DFT results

vdW-DF-C09 gives rhombohedral HfLa2MgO6 (R-3) a reciprocal of the direction-averaged inverse hole effective mass of 1.070 m0.
PBEsol gives orthorhombic SnPtS (Pca21) (remark: doubtful) a reciprocal of the direction-averaged inverse hole effective mass of 0.451 m0.
HLE16 gives a sheet of monoclinic SnHf3S8 (P2/m) (thickness 1 layer) a reciprocal of the direction-averaged inverse hole effective mass of 0.456 m0.
PBEsol gives monoclinic Ca6Li2NaN3Se3 (C2/m) (remark: doubtful: it relaxed to a cell whose proportions differ from the given one's by over 8%) a reciprocal of the direction-averaged inverse hole effective mass of 0.384 m0 and an excess enthalpy over a mechanical mixture of P4/mmm LiCa2NSe and P4/mmm NaCa2NSe of -1.086 meV per atom.
PBEsol gives monoclinic Pb3SnMgSe5 (Cm) (remark: doubtful: the gap is so narrow that the bands may be inverted) a reciprocal of the direction-averaged inverse hole effective mass of 0.145 m0.
r2SCAN predicts that rhombohedral V2Mg2SrO8 (R3m) (remark: doubtful) has a reciprocal of the direction-averaged inverse hole effective mass of 2.020 m0.
r2SCAN gives monoclinic Nb2O5 (C2/m) (remark: doubtful: a label or description may not fit the structure that was computed) a reciprocal of the direction-averaged inverse hole effective mass of 1.208 m0, an isotropic shear modulus μ (Hill approximation) of 24.83 GPa and a VRH Young's modulus of 65.86 GPa. Experiment gives Nb2O5 (P2/m) a shear modulus of 58.5 GPa (polycrystal, 295 K, sonic resonance) and a Young's modulus of 154.5 GPa (polycrystal, 295 K, sonic resonance).
PBEsol predicts that monoclinic Ru2SbAsS2 (P21) (remark: doubtful) has a reciprocal of the direction-averaged inverse hole effective mass of 0.989 m0.